Ba2LaBiO6 (space group C2/m) / HSE06 hybrid DFT / calculated minimum vertical gap between the valence and conduction bands 3.76 eV; vs lab value: band gap 1.6 eV (optical absorption)